Simulation summary

[r²SCAN] AuAlTe2 (space group P-3m1): volume = 24.5 Å³ per atom
[PBEsol] Eu2CdZn (space group P4/mmm), under an applied pressure of 2 GPa (remark: doubtful): density of states within about 0.2 eV of the Fermi level = 1.425 states/eV per atom, mean Fermi velocity = 2.064 10⁵ m/s, spin polarisation near the Fermi level = 66.36 %
[AM05] Rb2MnF6 (space group Fm-3m), +0.8% biaxial strain in the (111) plane: magnetic moment = 0.33 μB per atom
[PET-MAD-S 1.6 (machine-learned potential)] Hf2Ti6CN3 (space group C2/m), ε_[100] = -1.5%, uniaxial: volume = 13.2 Å³ per atom
[r²SCAN] ZrTiN2 (space group Cmmm), -0.5% biaxial strain in the (010) plane: volume = 10.8 Å³ per atom
[LDA] HgAg3 (space group Pm-3m): lowest optical phonon at the zone centre (negative if imaginary) = 92.14 cm⁻¹
[SevenNet-l3i5 (machine-learned potential)] YScGaN3 (space group P3m1), biaxial ε∥ = -3.6%, (0001) plane: volume = 11.5 Å³ per atom
[PBE] WMoN2 (space group C2/m), ε_[010] = +0.5%, uniaxial: energy relative to the unstrained cell = 0.308 meV/atom, uniaxial stress, positive in tension = 2.519 GPa
[LDA] diamond (carbon), biaxial ε∥ = +2%, (001) plane: energy relative to the unstrained cell = 15.38 meV/atom, mean in-plane stress, positive in tension = 21.61 GPa
[PBE] face-centered cubic cadmium: calculated band gap = 0.00 eV; vs observed: Cd (P63/mmc): band gap 0 eV (a metal, no gap)
[PET-OMat-S (machine-learned potential)] α-quartz germanium dioxide, under an applied pressure of 3 GPa: volume = 13.4 Å³ per atom; vs observed: GeO2 (P3221) at ambient pressure: volume 13.53 Å³/atom (diffraction)
[PBEsol] MnFeIn4O8 (space group F-43m) (remark: not the ground state): largest spin moment on one atom = 4.387 μB